Calculated properties

Within DFT (PBEsol), Y2ScInN4 (P2/m) ((010) biaxial strain, ε = -1%) (remark: doubtful) is found to have a static relative permittivity of 59.4.
Within DFT (PBEsol), WNbO4 (Cmmm) (-1% uniaxial strain along [010]) is found to have a near-Fermi-level density of states (DOS, window half-width ≈ 0.2 eV) of 0.475 states/eV per atom, a total energy per atom referenced to zero strain of 1.989 meV per atom and a uniaxial tensile stress (negative in compression) of -5.407 GPa.
Within hybrid DFT (HSE06), HfSSe (P3m1) (shear strain of +2.25% between the [1-100] and [0001] directions) is found to have a computed band gap of 1.26 eV.
Within DFT (r2SCAN), ordered Ga0.375Al0.625As (P3m1) (P3m1 chemical order, 25% hetero-pairs) is found to have a computed direct gap E_g,dir of 1.469 eV.
VZrSe4 (P-6m2) (on the lattice of VReSe4) was studied in DFT (LDA), where its near-Fermi-level density of states (DOS, window half-width ≈ 0.2 eV) equals 0.628 states/eV per atom, its spin polarization P close to the Fermi level equals -9.46 % and its largest local magnetic moment (spin contribution) equals 0.517 μB.
Within DFT (PBEsol), a sheet of WSSe (-1.5% biaxial strain in its plane) is found to have a lowest zone-center optical phonon frequency (negative if imaginary) of 203.4 1/cm.
Sn2SiGe3 (Imm2) was studied in PET-OMat-S (machine-learned potential), where its volume equals 27.2 A^3/atom.
Within DFT (PBEsol), GaAlN2 (R-3m) is found to have a lowest zone-center optical phonon frequency (negative if imaginary) of 197.1 1/cm.
WMoP3Bi (Cm) was studied in PET-MAD-S 1.6 (machine-learned potential), where its incompressibility equals 147 GPa.
A nanosheet of BiSbSe3 (uniaxial strain ε_xx = +1%, x ∥ shortest lattice vector) was studied in DFT (PBE), where its EA equals 5.11 eV.
nitratine (nitrate of soda) (-1% uniaxial strain parallel to [11-20]) was studied in DFT (PBE), where its computed direct gap E_g,dir equals 3.075 eV.
Within DFT (r2SCAN), La2ScAlO6 (P4/mmm) is found to have a computed direct gap E_g,dir of 3.432 eV.
A nanosheet of ordered PbS0.5Se0.5 was studied in DFT (PBE) (remark: doubtful), where its orientationally averaged effective hole mass (harmonic average) equals 0.171 m0.
CdMnTe2 (P-3m1) was studied in DFT (PBEsol), where its net magnetic moment μ equals 1.13 μB/atom.
B4 magnesium selenide was studied in vdW-DF-cx, where its incompressibility equals 45 GPa. Experimentally, MgSe (Fm-3m) has a bulk modulus of 62.8 GPa (powder, energy-dispersive X-ray diffraction under pressure).
molybdenum monoarsenide (MoAs) (P63/mmc) was studied in r2SCAN+rVV10 (remark: doubtful: it includes the strain energy of another functional's geometry), where its ΔH_f equals -0.27 eV/atom.
Ga5AlN6 (R3) ((0001) in-plane biaxial strain of -2.4%, no out-of-plane cell relaxation) was studied in DFT (LDA), where its computed direct gap E_g,dir equals 2.473 eV.
cadmium difluoride (CdF2) (P3121) was studied in DFT (PBEsol), where its lowest zone-center optical phonon frequency (negative if imaginary) equals 47.71 1/cm, its average high-frequency dielectric constant equals 3.153, its n_∞ (orientational average) equals 1.776 and its signed birefringence (n_ε − n_ω) equals 0.004. In the lab, CdF2 (Fm-3m) shows a refractive index of 1.56 (at 589 nm, 298 K). In the lab, CdF2 (fluorite, Fm-3m) shows an electronic permittivity of 2.4.
HfTi3Si4 (P21/m) (-1.5% biaxial strain in the (001) plane) was studied in DFT (PBE), where its a equals 6.548 Å, its length of lattice vector b equals 3.628 Å, its c lattice constant equals 10.26 Å, its mass density equals 5.920 g/cm^3, its mean nearest-neighbour distance equals 2.495 Å and its minimum first-shell coordination distance d_min of Si equals 2.369 Å.
Within DFT (r2SCAN), ordered Hf0.5Ti0.5O2 (Cm) ((010) in-plane biaxial strain of +3%, no out-of-plane cell relaxation) is found to have a computed band gap of 3.38 eV. In experiments on Hf0.5Ti0.5O2 (orthorhombic, Pbcn), the optical gap is 3.42 eV (nanostructure, nanocrystalline sputtered film, allowed indirect transition, optical transmission).
SnGe2SiO8 (P2/m) ((001) biaxial strain, ε = -0.5%) was studied in MACE-MPA-0 (machine-learned potential), where its volume equals 9.9 A^3/atom.
Within MACE-MPA-0 (machine-learned potential), Fe2PtNi2 (Cm) is found to have a volume of 12.5 A^3/atom.
Within revPBE, NaLiTaNbO6 (R3) ((11-20) biaxial strain, ε = -1.5%) is found to have a total energy per atom referenced to zero strain of 3.517 meV per atom and a ⟨σ_∥⟩ (tension positive) of -3.288 GPa.
TiWNb2Co8 (P3m1) was studied in DFT (PBE) (remark: doubtful: it includes the strain energy of another functional's geometry), where its ΔH_f equals -0.13 eV/atom.